Crystal  Space group  System  Theory  Calculated energy band gap [eV]  experimental value
Ni$_2$GeSi(010) slab  No. 11  film 8.5 angstroms in thickness  DFT (PBEsol)  0.00  -
Pt2TeSSe2  -  sheet  DFT (PBE)  1.05  -
tetragonal TlS  I4/mcm  -  DFT (PBEsol)  0.24  band gap 0.9 eV
half-Heusler ZnLiP(110) slab  -  film 10.2 angstroms in thickness  PBE0@PBE  2.64  bulk ZnLiP (F-43m): band gap 2.04 eV (direct)
AuK$_3$Ge$_4$(100) slab  No. 59  film 16.4 angstroms in thickness  DFT (PBEsol)  0.21  -
2H-SiC  -  -  DFT-LDA  2.13  band gap 3.2 eV (2H)
B1 ZrN(110) slab  -  film 9.7 angstroms in thickness  DFT (PBEsol)  0.00  bulk ZrN (Fm-3m): band gap 0 eV (a metal, no gap)
GeSiO$_4$(110) slab  No. 20  film 10.2 angstroms in thickness  DFT (PBE)  3.92  -